Computed values

Calculations on hexagonal HfN [P63/mmc] (uniaxial strain ∥ [0001]: -2.25%, transverse dimensions constant) with r2SCAN+rVV10 (remark: doubtful) yield a ⟨v_F⟩ of 5.247 10⁵ m/s.
Calculations on rhombohedral Ba2RhAu [R3m] with r²SCAN (remark: doubtful) yield a ⟨v_F⟩ of 1.879 10⁵ m/s.
Calculations on Hf2GaC [R3m] with SCAN+rVV10 yield a ⟨v_F⟩ of 6.389 10⁵ m/s.
Calculations on Hf2InN [R-3m] (-1% uniaxial strain along [11-20]) with MS1 (remark: doubtful) yield a ⟨v_F⟩ of 4.816 10⁵ m/s.
Calculations on tetragonal Ni3Zn [I4/mmm] with optB86b-vdW yield a ⟨v_F⟩ of 1.942 10⁵ m/s, a spin polarization near the Fermi level of -55.29 % and a highest spin moment of any atom of 0.411 Bohr magnetons.
With GGA-PBEsol, we obtain for PuBi [Fm-3m] a ⟨v_F⟩ of 0.684 10⁵ m/s, a spin polarization near the Fermi level of 96.52 %, a Hill-averaged shear modulus G_H of 28.39 GPa, a Hill-averaged Young's modulus of 73.28 GPa, a stiffness matrix element C11 of 164.2 GPa and a stiffness matrix element C12 of 5.46 GPa.
Calculations on full-Heusler Co2FeSi with WC yield a ⟨v_F⟩ of 2.117 10⁵ m/s, a spin polarization near the Fermi level of -69.77 % and a highest spin moment of any atom of 2.641 Bohr magnetons. As measured, Co2FeSi (Fm-3m) has an ordered moment of 2.6 μB (L2_1 full Heusler, for Fe, 300 K, XMCD at L2).
With GGA-PBEsol, we obtain for monoclinic SnGe [C2/m] (biaxial ε_∥ = -2.4%, (010) plane) (remark: doubtful) a ⟨v_F⟩ of 9.115 10⁵ m/s.
Calculations on monoclinic SrTaO2 [C2/m] (same cell size and shape as CaTaO2) with OFR2 (remark: doubtful) yield a ⟨v_F⟩ of 6.389 10⁵ m/s.
With r2SCAN+D3(BJ), we obtain for trigonal HgSbAs [P3m1] (remark: doubtful) a ⟨v_F⟩ of 8.863 10⁵ m/s.
With GGA-PBEsol, we obtain for PuPt3 [Pm-3m] a ⟨v_F⟩ of 0.902 10⁵ m/s.
Calculations on MgZnIn2 [R-3m] with v2-sregTM (remark: doubtful) yield a ⟨v_F⟩ of 11.35 10⁵ m/s.
With PBEsol+SOC, we obtain for ZrPo [P63/mmc] (remark: doubtful) a ⟨v_F⟩ of 3.430 10⁵ m/s.
With GGA-PBEsol, we obtain for hexagonal CdTe [P63/mmc] (pressure: 4 GPa) a ⟨v_F⟩ of 3.406 10⁵ m/s.
Calculations on Si [I4/mmm] with HSE (remark: doubtful) yield a ⟨v_F⟩ of 19.79 10⁵ m/s.
With HSE, we obtain for cubic Pd3Cd [Pm-3m] (same cell size and shape as Pd3In) (remark: doubtful) a ⟨v_F⟩ of 6.038 10⁵ m/s.
With GGA-PBEsol, we obtain for rhombohedral La2CoAg [R-3m] (remark: doubtful) a ⟨v_F⟩ of 3.805 10⁵ m/s.
With r²SCAN, we obtain for orthorhombic ZrSiC2 [Pmm2] (remark: doubtful) a ⟨v_F⟩ of 6.209 10⁵ m/s.
Calculations on anti-CdI2-type Ta2C (biaxial ε_∥ = +3%, (11-20) plane) with TASK (remark: doubtful) yield a ⟨v_F⟩ of 4.668 10⁵ m/s.
With GGA-PBEsol, we obtain for rhombohedral Eu2PBr [R-3m] a ⟨v_F⟩ of 0.486 10⁵ m/s, a spin polarization near the Fermi level of 95.21 % and a highest spin moment of any atom of 6.561 Bohr magnetons.
Calculations on MgCa [Pm-3m] with r²SCAN (remark: doubtful) yield a ⟨v_F⟩ of 6.000 10⁵ m/s and an isotropic Poisson ratio (VRH) of 0.242.
Calculations on HgSe [P63/mmc] with HSE yield a ⟨v_F⟩ of 2.293 10⁵ m/s.
With r²SCAN, we obtain for CsCl-type IrAl (remark: doubtful) a ⟨v_F⟩ of 4.643 10⁵ m/s.
Calculations on tetragonal YHfPt2 [P4/mmm] with r²SCAN yield a ⟨v_F⟩ of 4.925 10⁵ m/s.
With GGA-PBEsol, we obtain for tetragonal CaAl2Sb [P4/mmm] (remark: doubtful) a ⟨v_F⟩ of 7.055 10⁵ m/s.
Calculations on Cu3Au-type PtCu3 (-1.5% uniaxial strain parallel to [110]) with HSE (remark: doubtful) yield a ⟨v_F⟩ of 8.364 10⁵ m/s.
With DFT-LDA, we obtain for Zn2AuAl [P4/mmm] (on the lattice of Ag2AuAl) (remark: doubtful) a ⟨v_F⟩ of 10.60 10⁵ m/s.
With r²SCAN, we obtain for tetragonal MgSc2Fe [P4/mmm] (remark: doubtful) a ⟨v_F⟩ of 3.477 10⁵ m/s.
Calculations on cubic WIrCoCu [F-43m] with MGGAC yield a ⟨v_F⟩ of 3.150 10⁵ m/s and a spin polarization near the Fermi level of 67.32 %.
With r²SCAN, we obtain for tetragonal MnPtPd2 [P4/mmm] (remark: doubtful) a ⟨v_F⟩ of 3.913 10⁵ m/s.
With GGA-PBEsol, we obtain for cubic BiTe [Fm-3m] (remark: doubtful) a ⟨v_F⟩ of 12.24 10⁵ m/s.
Calculations on tetragonal Ag2NiAu [P4/mmm] (pressure: 6 GPa) with GGA-PBEsol yield a ⟨v_F⟩ of 4.881 10⁵ m/s.